DFT results

crystal & symmetry & case & experiment & functional & result \\
\hline
MAX-phase Ti₂CGe & - & uniaxial [0001] strain of +3% & unstrained Ti2CGe (P63/mmc): a = 3.078 Å (powder), density 5.68 g/cm³ (theoretical density from lattice parameters) & r²SCAN & unit cell dimension a 3.064 angstrom; unit-cell parameter c 13.30 angstrom; calculated density 5.539 g cm⁻³; average nearest-neighbor distance 2.290 angstrom; shortest bond length from C to its first coordination sphere 2.126 angstrom; longest center-to-vertex distance in the C coordination polyhedron 2.126 angstrom \\
LaOH & #70 & - & - & HSE06 & calculated direct gap E_g,dir 3.374 eV \\